Computed values

Q: What does r²SCAN give for L12 FePd3 (space group Pm-3m)?
A: The ΔE$_{f}$ is -0.14 eV/atom.
As measured, it has a formation enthalpy of -63.99 kJ/mol (high-temperature direct synthesis calorimetry).

Q: What does r²SCAN+rVV10 give for the (001) surface of Rb2NaCa4CuI12 (space group C2/m)?
A: The ionization energy is 5.86 eV.

Task: estimate the r²SCAN result for Tm$_{2}$YSiO$_{5}$N (space group Cmc2$_{1}$, no. 36) (remark: 4f levels left out).
Answer: theoretical electronic band gap 4.23 eV

Q: What does r²SCAN give for the (001) surface of Mo3OsPt2 (space group Pmma) (slab: large)?
A: The r2SCAN-calculated adsorption energy E$_{ads}$ for H$_{2}$O is -0.60 eV, the r2SCAN-calculated adsorption energy E$_{ads}$ for NH$_{3}$ is -1.09 eV and the r2SCAN adsorption energy difference (H$_{2}$O minus NH$_{3}$) is 0.50 eV.

Q: What does r²SCAN give for the (110) surface of Sc3ZnC (space group Pm-3m)?
A: The γ$_{surf}$ is 1.46 J m-2.

Task: estimate the r²SCAN result for Zn$_{2}$Al$_{2}$Se$_{5}$ (space group P2$_{1}$, no. 4).
Answer: mass density 4.45 g/cm^3, decomposition energy ΔE$_{d}$ (compound minus competing phases) 11 meV/atom and cohesive energy (E$_{coh}$) 3.48 eV/atom

Task: estimate the r²SCAN result for Pt2ZnGa (space group P4/mmm).
Answer: mean atomic volume 14.4 Å³/atom

Task: estimate the r²SCAN result for Mg$_{2}$Sc$_{2}$Zr$_{2}$N$_{3}$ (space group P$\bar{3}$m1, no. 164).
Answer: mean atomic volume 15.5 Å³/atom

Q: What does r²SCAN+rVV10 give for MgAu$_{2}$SiTe$_{4}$ (space group I$\bar{4}$2m, no. 121)?
A: The mean atomic volume is 30.1 Å³/atom.

Q: What does r²SCAN give for PtSO4 (space group P42/m)?
A: The shear modulus is 18 GPa and the Young's modulus E is 46 GPa.

Q: What does r²SCAN give for Ag$_{3}$(SO$_{4}$)$_{4}$ (space group P$\bar{1}$, no. 2)?
A: The K$_{0}$ is 16 GPa.

Task: estimate the HSE06 result for IrO2H (space group R-3m).
Answer: ΔE$_{f}$ -0.78 eV/atom

Task: estimate the r²SCAN+rVV10 result for the (01$\bar{1}$8) face of CaMgSn$_{2}$N$_{4}$ (space group R$\bar{3}$m, no. 166).
Answer: ionization energy 4.33 eV

Task: estimate the r²SCAN+rVV10 result for Tl$_{3}$Si$_{26}$ (space group R3m, no. 160).
Answer: magnetization M 0.00 Bohr magnetons per atom

Task: estimate the r²SCAN result for the (0001) surface of Li2Hf3N4 (space group P63/mmc).
Answer: work function Φ 2.59 eV

Q: What does r²SCAN, under hydrostatic pressure give for Li$_{3}$Mg$_{13}$Al$_{13}$As$_{4}$Se$_{8}$S$_{20}$ (space group P$\bar{4}$2m, no. 111)?
A: The hydrostatic bulk modulus is 51 GPa.

Task: estimate the r²SCAN result for Mg$_{4}$Ga$_{2}$N (space group I4$_{1}$/amd, no. 141).
Answer: mean atomic volume 16.1 Å³/atom

Q: What does G₀W₀@r²SCAN (with r²SCAN's spin-orbit coupling added) give for Fr$_{6}$AlSb$_{3}$ (space group P2$_{1}$/m, no. 11)?
A: The theoretical lowest direct energy gap at the G0W0 level including spin–orbit interaction is 1.15 eV and the theoretical G0W0+SOC direct–fundamental gap difference is 0.12 eV.

Q: What does r²SCAN give for Cs$_{2}$Nb$_{5}$O$_{8}$ (space group P4/mmm, no. 123)?
A: The ΔE$_{f}$ is -2.31 eV/atom.

Task: estimate the r²SCAN+rVV10 result for Sn$_{2}$Se$_{3}$ (space group C2/m, no. 12).
Answer: ΔE$_{f}$ -0.41 eV/atom

Task: estimate the r²SCAN result for the (01$\bar{1}$1) face of CaZrSb$_{2}$ (space group P$\bar{3}$m1, no. 164).
Answer: work function Φ 3.25 eV

Task: estimate the HSE06 result for TlDyS$_{2}$ (space group R$\bar{3}$m, no. 166).
Answer: mean atomic volume 26.2 Å³/atom

Q: What does r²SCAN give for TiRu$_{3}$Ga$_{3}$ (space group Cmcm, no. 63)?
A: The K$_{0}$ is 205 GPa.

Task: estimate the r²SCAN result for Ta16CuS4 (space group P-42m).
Answer: ΔE$_{f}$ -0.34 eV/atom

Task: estimate the r²SCAN+rVV10 result for Hg$_{2}$GeTe$_{2}$Se$_{2}$ (space group C2, no. 5).
Answer: K$_{0}$ 34 GPa

Q: What does r²SCAN give for a neutral oxygen-site vacancy in PdZrO$_{4}$ (space group P2/c, no. 13) (O-rich conditions)?
A: The energy of formation is 2.31 eV.

Task: estimate the the study of a defect in HSE06 (with r²SCAN+rVV10's lattice and size correction) result for a sulfur-site vacancy in ordered AlSe$_{0.25}$S$_{0.75}$ (space group P6$_{3}$/mmc, no. 194).
Answer: donor level below the CBM (HSE06) 1.76 eV, HSE06 defect acceptor level above the VBM 1.95 eV and depth of the deepest S vacancy level from the nearest band edge (HSE06) 0.22 eV

Task: estimate the r²SCAN+rVV10 result for (H$_{3}$O)$_{8}$CuSn$_{4}$Cl$_{23}$·32H$_{2}$O (space group P1, no. 1).
Answer: ΔE$_{f}$ -1.07 eV/atom

Task: estimate the r²SCAN+U result for Ca$_{5}$V$_{3}$O$_{13}$ (space group P$\bar{1}$, no. 2).
Answer: mass density 3.26 g/cm^3

Q: What does r²SCAN+D4 give for RaZnAlSbTe$_{2}$ (space group P222$_{1}$, no. 17)?
A: The ΔE$_{f}$ is -0.85 eV/atom.

Task: estimate the r²SCAN+rVV10 result for the (112) face of GeS$_{2}$-II.
Answer: γ$_{surf}$ 0.59 J m-2

Task: estimate the r²SCAN0 result for KCa$_{23}$Zr$_{3}$TaO$_{32}$ (space group Cm, no. 8).
Answer: magnetization M 0.00 Bohr magnetons per atom